Simulation summary

crystal, space group, case, functional, remark, result, experimental value
Fe4BAs2, "I4/mcm, #140", -, r2SCAN, -, E_f -0.09 eV per atom, -
CsSc3Te5, Pnma, -, r2SCAN+rVV10, -, mass density 5.07 g/cm^3; formation energy with respect to competing phases 7 meV per atom; cohesive energy 4.37 eV per atom, -
CaFe3Ti4O12, "Im-3, #204", -, HSE06, -, E_f -2.71 eV per atom, -
CoGeTeO6, "Cm, #8", V_O (q = 0) defect, r2SCAN+U, -, ΔM_tot per vacancy 0.00 Bohr magnetons, -
BaAu2SnS4, "C2221, #20", -, r2SCAN, -, G-modulus 13 GPa; modulus of elasticity 36 GPa, -
Ba4CaLaFe6O16, "Pmmm, #47", -, r2SCAN+U, -, E_f -2.44 eV per atom, -
SnGe2O6, "P42/mnm, #136", -, "the study of doping limits (r2SCAN, against HSE06's band edges)", -, p-type Fermi-level pinning energy above the valence-band maximum 0.65 eV, -
AuAlTe2, I-42d, -, r2SCAN+rVV10, with spin-orbit coupling, formation energy with respect to competing phases 53 meV per atom, -
Ba2SrCa2Si2N6, "C2/c, #15", -, r2SCAN, -, atomic volume 16.6 Å³ per atom, -
La4Si4O13, "P-1, #2", -, r2SCAN, -, incompressibility 95 GPa, -
Pd4SbTe6I, P3m1, (01-12) surface, r2SCAN+rVV10, -, specific surface energy 0.40 J m-2, -
Ti3S, "P4/nmm, #129", -, PBEsol, -, atomic volume 15.8 Å³ per atom, -
Fe13Pt3, Amm2, -, r2SCAN, -, G-modulus 64 GPa; modulus of elasticity 173 GPa, -
CaV2O4, "P21/c, #14", -, r2SCAN+U, -, site magnetic moment (max.) 1.50 Bohr magnetons; saturation magnetisation μ_0M_s 0.00 T; energy by which FM order is favored over the best competing order -25 meV per magnetic atom, "ordered moment 1.3 μB (low-temperature monoclinic distorted CaFe2O4 type, single crystal, for V, 4.2 K, zero-field 51V NMR)"
CsK3Lu4Hf4O16, "P-1, #2", -, r2SCAN, -, mass density 6.29 g/cm^3; cohesive energy 6.57 eV per atom, -
Ba4WO7(0 0 1) slab, "P21, #4", -, r2SCAN, -, r2SCAN molecular adsorption energy of H2 -0.17 eV, -
Li2MgF4, "P4122, #91", -, r2SCAN, -, G-modulus 35 GPa; modulus of elasticity 88 GPa, -
α-MoSi2(0 0 1) slab, "I4/mmm, #139", sites: 1, "RPA, on RPBE's structures", -, C adsorption energy (RPA) 1.51 eV; O adsorption energy (RPA) -0.25 eV; adsorption energy difference (C minus O) in the random phase approximation 1.77 eV, -
Mn2Fe2Rh5Hg3, "Pmm2, #25", -, r2SCAN, -, atomic volume 16.1 Å³ per atom, -
MoGa2, "Fddd, #70", -, PBE0, -, E_f -0.12 eV per atom, -
Lu2Zn6Th2O6S7, "Amm2, #38", -, r2SCAN, -, calculated energy gap 2.59 eV, -
Li4Sc3Zr7Co8Cu3Sn6Sb4, "Cm, #8", -, r2SCAN, -, E_f -0.53 eV per atom, -
Co5Al4P2, "P-3m1, #164", -, r2SCAN, -, atomic volume 11.8 Å³ per atom, -
Y2BeS4, "Pnma, #62", -, r2SCAN, -, magnetic moment per atom 0.00 μ_B/atom, -
BeGa2Te4, "I-4, #82", -, r2SCAN+rVV10, -, mass density 5.52 g/cm^3; formation energy with respect to competing phases -8 meV per atom; cohesive energy 3.26 eV per atom, -
Li2ZnSiTe4, I-4, -, r2SCAN+rVV10, -, mass density 4.45 g/cm^3; formation energy with respect to competing phases 3 meV per atom; cohesive energy 3.08 eV per atom, -
PbLaMgTaO6, "R3, #146", -, DD-r2SCANH with spin-orbit coupling, -, "DD-r²SCANH direct–fundamental gap difference E_g,dir − E_g 0.07 eV", -
TiSi2, I41/amd, (001) surface, r2SCAN, -, E_vac − E_F 4.18 eV, TiSi2 (Fddd): work function 3.95 eV
RbAlTaO3F3, "I212121, #24", -, r2SCAN, -, mass density 5.07 g/cm^3; formation energy with respect to competing phases 18 meV per atom; cohesive energy 5.94 eV per atom, -
Si9O4N7, "P21, #4", -, HSE06, -, calculated smallest direct gap 3.04 eV, -
Zr4Hg4C3(0001) slab, "P-3m1, #164", -, r2SCAN, -, E_vac − E_F 4.27 eV, -
CdInSbTe, R3m, (11-20) surface, r2SCAN+rVV10, -, specific surface energy 0.46 J m-2, -